Calculated properties

Formula, Symmetry, Case, Method, Remark, Result, measured
CuBiBr2I2, P2/m, at 3 GPa, PBE+D3(BJ), -, volume 28.6 Å³/atom, -
titanium orthosilicate, F-43m, -, MACE-MPA-0 (machine-learned potential), -, lowest optical phonon at the zone centre (negative if imaginary) -57.95 cm⁻¹, -
InAlN2, P3m1, "-4.5% uniaxial strain along [0001], other dimensions held", WC, -, "energy relative to the unstrained cell 28.44 meV/atom; uniaxial stress, positive in tension -15.52 GPa", -
Al2PBr, P-6m2, at 8 GPa, DFT (LDA), -, volume 20.8 Å³/atom, -
Cu4In3AlO8, P2/m, -, DFT (LDA), doubtful: it includes the strain energy of another functional's geometry, formation energy -1.55 eV/atom, -
Pb2TiMnO6, P4/mmm, -0.8% uniaxial strain along [110], CHGNet 0.3.0 (machine-learned potential), -, "energy relative to the unstrained cell 0.406 meV/atom; uniaxial stress, positive in tension -1.349 GPa", -
InGa3N4, P63mc, +2.25% shear strain between [1-100] and [0001], PBE0@PBE, -, calculated band gap 2.91 eV, "In0.25Ga0.75N (alloy, wurtzite, P63mc): band gap 2.71 eV (film, spectroscopic ellipsometry)"
Zr4SSe4Te3, Pm, -, rVV10, -, density 5.526 g/cm³; mean distance to the nearest neighbour 2.750 Å; lattice constant a 6.559 Å; lattice constant b 3.795 Å; lattice constant c 13.23 Å; β of the conventional cell 91.33 °, -
hcp iron, -, -, DFT-r2SCAN, -, lowest optical phonon at the zone centre (negative if imaginary) 246.2 cm⁻¹, -
Ru7Co, Im-3m, -, DFT-PBEsol, doubtful, formation energy 0.61 eV/atom, -
SrCdF4, P4/mmm, on the lattice of SrPbF4, HSE06@PBE, -, calculated smallest direct gap 5.803 eV, -
Fe7Co4Ni3, P4mm, +0.75% shear strain between [110] and [001], DFT-PBEsol, -, net magnetic moment 1.98 μB/atom, -
La3NbO7, Cmcm, -, DFT-PBE, -, longest distance from La to its first shell of neighbours 2.764 Å, -
PdNi7Ge7Si, Pm, -0.8% biaxial strain in the (001) plane, DFT-PBE, -, calculated band gap 0.00 eV, -
ScHO2, Cmc21, -, DFT-r2SCAN, -, calculated smallest direct gap 5.076 eV, -
wurtzite CdS, P63mc, -, DFT (LDA), -, lowest optical phonon at the zone centre (negative if imaginary) 40.99 cm⁻¹, -
B1 lithium chloride, -, "+2% uniaxial strain along [111], other dimensions held", DFT-PBE, without LO-TO splitting, highest zone-center phonon frequency 165 cm-1, "LiCl (Fm-3m): highest zone-centre phonon 201 cm⁻¹ (film, far-infrared transmission)"
Li2FeCoO4, C2/m, -, PET-OMat-S (machine-learned potential), -, shear modulus (Hill average) 62.95 GPa; Young's modulus (Hill average) 159.8 GPa, -
lanthanum hexaboride, Pm-3m, -, MACE-MPA-0 (machine-learned potential), -, bulk modulus 202 GPa, "bulk modulus 163.2 GPa (single crystal, 300 K, derived from measured elastic constants, sound velocity)"
InAl3Sb4, Pmm2, -0.75% biaxial strain in the (100) plane, DFT-PBE, doubtful, mean electronic relative permittivity 14.25; long-wavelength refractive index (mean over directions) 3.775, -
CoNi2WO6, R3, at 4 GPa, DFT-PBE, -, largest spin moment on one atom 2.371 μB, -
AlMoCo6, P-6m2, -, DFT-r2SCAN, doubtful, net magnetic moment 0.73 μB/atom, -
SnSiO4, Fmmm, -, DFT-PBEsol, -, mean electron effective mass 0.52 m_e, -
Rb2Mg2SbBi, P4mm, -, PET-OMat-S (machine-learned potential), without LO-TO splitting, highest zone-center phonon frequency 239 cm-1, -
Ba2InAsO6, P4/mmm, -, DFT-r2SCAN, -, formation energy -2.17 eV/atom, -
α-gallium(III) oxide, -, -, DFT-PBEsol, -, lowest optical phonon at the zone centre (negative if imaginary) 152.3 cm⁻¹; mean electronic relative permittivity 4.438; long-wavelength refractive index (mean over directions) 2.107; birefringence (extraordinary less ordinary index) -0.031, "electronic permittivity 3.69 (α, corundum); Ga2O3 (R-3c): refractive index 2.01 (film, 269 nm, at 633 nm, spectroscopic ellipsometry)"
As2Se3, -, "sheet, +1.2% uniaxial strain along a shortest lattice vector", HSE06+D3(BJ), -, calculated band gap 1.20 eV, -
InGaZnO4, R3m, -1.5% biaxial strain in the (0001) plane, DFT-PBE, -, volume 11.9 Å³/atom, -
BiMnS3, C2/m, -, DFT (LDA), -, largest spin moment on one atom 2.425 μB, -
GaB4P5, Cm, -, DFT-PBE, doubtful, hole mass (harmonic mean over directions) 0.317 m_e, -
lithium magnesium nitride, Pnma, -, DFT-PBEsol, -, lattice constant a 7.151 Å; lattice constant b 3.480 Å; lattice constant c 4.989 Å; density 2.421 g/cm³; mean distance to the nearest neighbour 2.102 Å; shortest distance from Mg to its first shell of neighbours 2.094 Å, "a = 7.159, b = 3.507, c = 5.014 Å (powder, on the paper's own axes); LiMgN (antifluorite type): density 2.41 g/cm³"
CrPSe4, -, sheet, DFT-HSE06, -, calculated band gap 1.15 eV, -